Calculated properties

LC-ωPBE gives Sb2Se2Te in R3m (-1.2% [1-100] uniaxial strain) a theoretical Eg (direct) of 4.510 eV.
PBEsol+U predicts that AgGaSiSe4 in I-4 has a theoretical Eg (direct) of 1.753 eV.
r²SCAN gives Hg3Mg3Se5Te in P3m1 a theoretical Eg (direct) of 0.310 eV.
HSE gives MgGeN2 in P3m1 (-3% uniaxial strain along [0001]) a theoretical Eg (direct) of 1.474 eV. Measurements on MgGeN2 (Pna21) find a band gap of 4.28 eV (film, optical transmittance).
GGA-PBEsol gives SnCdHg3S5 in R3m a theoretical Eg (direct) of 0.298 eV.
HSE12 gives CdHgSeTe in R3m (biaxially strained by +1% in the (0001) plane) a theoretical Eg (direct) of 0.460 eV, an E_strain of 1.624 meV atom⁻¹ and a mean biaxial stress (tension positive) of 0.807 GPa.
HSE predicts that anticotunnite Li2O has a theoretical Eg (direct) of 7.434 eV.
HSE gives B1 ScN a theoretical Eg (direct) of 2.023 eV. Measurements on ScN (Fm-3m) find a smallest direct gap of 2.1 eV (rock-salt).